DFT results

formula & symmetry & case & method & remark & top optical phonon [cm⁻¹] & observed \\
\hline
Ga$_3$AlPBi$_3$ & No. 8 & - & PET-OMAD-S (machine-learned potential) & without LO-TO splitting & 366 & - \\
VTaO4 & P-4m2 & - & GGA-PBEsol & without LO-TO splitting & 695 & - \\
ordered W$_{0.75}$Mo$_{0.25}$O$_3$ & No. 99 & - & PET-MAD-S 1.6 (machine-learned potential) & without LO-TO splitting & 1020 & - \\
SnHf$_3$O$_8$ & No. 65 & - & SevenNet-l3i5 (machine-learned potential) & without LO-TO splitting & 657 & - \\
ordered Sc$_{0.5}$Ga$_{0.5}$N & No. 123 & using the ScAlN$_2$ cell parameters & PET-OMAD-S (machine-learned potential) & without LO-TO splitting & 593 & - \\
Ga$_4$ZnCdO$_8$ & No. 12 & - & SevenNet-0 (machine-learned potential) & without LO-TO splitting & 657 & - \\
AlGa3P4 & P-43m & - & PET-OMat-S (machine-learned potential) & without LO-TO splitting & 418 & - \\
cubic SrF2 & Fm-3m & - & rSCAN & doubtful; without LO-TO splitting & 292 & highest zone-centre phonon = 383 cm⁻¹ (fluorite, 300 K) \\
CaF2 & Fm-3m & - & GGA-PBEsol & without LO-TO splitting & 319 & highest zone-centre phonon = 323 cm⁻¹ (fluorite, single crystal, 300 K, Raman spectroscopy) \\
FeCo2Pd4 & R-3m & - & PET-OMat-S (machine-learned potential) & without LO-TO splitting & 239 & - \\
NiPt$_2$PdSi$_4$ & No. 6 & - & MACE-MPA-0 (machine-learned potential) & without LO-TO splitting & 392 & - \\
Pb$_3$SnSe$_2$Te$_2$ & No. 12 & - & PET-OMAD-S (machine-learned potential) & without LO-TO splitting & 120 & - \\
rubidium chloride & No. 194 & - & GGA-PBE & without LO-TO splitting & 120 & RbCl (Fm-3m): highest zone-centre phonon = 118 cm⁻¹ (film, far-infrared transmission) \\
Al$_2$NP & No. 156 & -1% isotropic strain within the (0001) plane & PET-MAD-S 1.6 (machine-learned potential) & without LO-TO splitting & 671 & - \\
ZnGeO$_2$ & No. 129 & - & rVV10 & without LO-TO splitting & 550 & - \\
ordered Ge$_{0.75}$Si$_{0.25}$ & No. 166 & +0.5% isotropic strain within the (0001) plane & Tersoff (force field) & without LO-TO splitting & 496 & - \\